Computed values

Task: estimate the HSEsol result for a (100)-oriented surface of HfTiO4 (C2) (4.9 Å slab).
Answer: theoretical bandgap 5.52 eV
When HfTiO4 (orthorhombic, Pbcn) is measured, the optical gap is 3.42 eV (nanostructure, nanocrystalline sputtered film, allowed indirect transition, optical transmission).

Q: What does r2SCAN meta-GGA give for a (100)-oriented surface of TiWGe2Si2 (C2) (8.3 Å slab)?
A: The electronic density of states near the Fermi level (within about 0.2 eV) is 0.502 states/eV per atom.

Task: estimate the DFT (PBEsol) result for a (101)-oriented slab of GeO2 (~7 Å thick).
Answer: electron affinity (EA) 5.07 eV

Q: What does DFT (PBE) give for the (11-20) surface of Ti2AlC MAX phase (P63/mmc) (7.7 Å film)?
A: The surface energy γ is 2.44 J/m^2.

Task: estimate the PBE0@PBE result for GeSi2O6 (C2).
Answer: theoretical widest band gap in the vicinity of the Fermi level 7.281 eV and theoretical energy of the lowest unoccupied state relative to the highest occupied state 7.281 eV

Q: What does DFT-LDA give for a two-dimensional (2D) nanosheet of CdI2-type FeBr2 (N = 2 layers)?
A: The electronic density of states near the Fermi level (within about 0.2 eV) is 1.257 states/eV per atom, the spin polarization near the Fermi level is -100 % and the largest on-site spin moment is 3.329 μB.

Task: estimate the SCAN result for Cs2PdCl4 (P4/mmm).
Answer: theoretical energy of the lowest unoccupied state relative to the highest occupied state 2.060 eV

Q: What does r2SCAN meta-GGA give for W substituting for Zr in ZrHfCN (R3m) (25% W doping)?
A: The electronic density of states near the Fermi level (within about 0.4 eV) is 0.262 states/eV per atom.

Task: estimate the DFT (PBEsol) result for As substituting for N in Ti4BNS2 (P-3m1) (1 out of 4).
Answer: substitution energy E_sub 3.45 eV

Task: estimate the DFT (PBEsol) result for a (001)-oriented surface of Pb2SeTe (P-1) (21.8 Å slab).
Answer: theoretical bandgap 0.42 eV
When bulk PbSe0.5Te0.5 (alloy, Fm-3m) is measured, the band gap is 0.3 eV (300 K, optical gap).

Task: estimate the DFT (PBEsol) result for TbVO4 (I41/amd) (remark: doubtful: the gap is so narrow that the bands may be crossed or inverted).
Answer: theoretical bandgap 0.02 eV

Q: What does DFT (PBEsol) give for Sb substituting for Ge (site 1 of 5) in Si7Ge5N16 (P1) (1 out of 5)?
A: The unit-cell parameter a is 5.808 Å, the unit-cell edge length b is 7.969 Å, the lattice constant c is 8.131 Å, the average distance from the impurity site to the 4 nearest atoms is 2.064 Å and the lattice volume change on a per-atom basis is 3.056 %.